Simulation summary

[r²SCAN] ReNaK2Cs2O6 (C2/m): distance to the convex hull = 38 meV atom⁻¹, energy of cohesion = 4.18 eV per atom, density ρ = 5.03 g/cm3, formation energy with SOC = -1.783 eV per atom
[r2SCAN+rVV10] Y5PbTe4 (I4/m): cell volume per atom = 29.4 A^3/atom
[r²SCAN] Ba3Si4 (Immm): maximum ρλ over the transport axes = 55.3 ×10⁻¹⁶ Ω m²
[r2SCAN+rVV10] WTe2 (tungsten ditelluride) (C2/m): density of states at the Fermi energy = 0.15 per eV per atom
[r2SCAN+rVV10] MgLa3N (Pm-3m) (remark: metallic, and in good metals electrons carry most of the heat): bulk/shear modulus ratio = 1.62, longitudinal wave speed c_L = 4.44 km s⁻¹, shear-wave speed c_s = 2.58 km s⁻¹, v_m = 2.87 km s⁻¹, T_D = 283 K, lower limit of lattice thermal conductivity = 0.59 W/m·K
[HSE] RuKHCl6 (P-1): calculated lowest direct bandgap = 1.71 eV
[HSE] C9H8AgN5O3S2 (P21): calculated lowest direct bandgap = 3.96 eV, bandgap calculated with spin–orbit coupling (SOC) = 3.90 eV
[r2SCAN+rVV10] Sn3As (Pmm2): principal component of the electric field gradient at the arsenic site = 2.87 ×10²¹ V/m², (V_xx − V_yy)/V_zz at the As site = 0.64, magnitude of the As quadrupole coupling constant = 21.6 MHz, max. NQR freq. (As) = 11.5 MHz
[r²SCAN] Ru2Y3Si3 (Cmcm): cell volume per atom = 19.3 A^3/atom
[r2SCAN+rVV10] beta-thallium tellurite: cell volume per atom = 19.7 A^3/atom [lab value: Tl2TeO3 (Pban): volume = 20.07 Å³/atom (diffraction)]
[r²SCAN] Ca2LaZn9 (R-3m): maximum ρλ over the transport axes = 20.3 ×10⁻¹⁶ Ω m²
[r2SCAN shifted to the HSE06 gap] CrInZnSe4 (Imma): a-axis refractive index at 589 nm = 3.57, real part of the refractive index for E ∥ b at 589 nm = 3.53, refractive index along the c axis at 589 nm = 3.54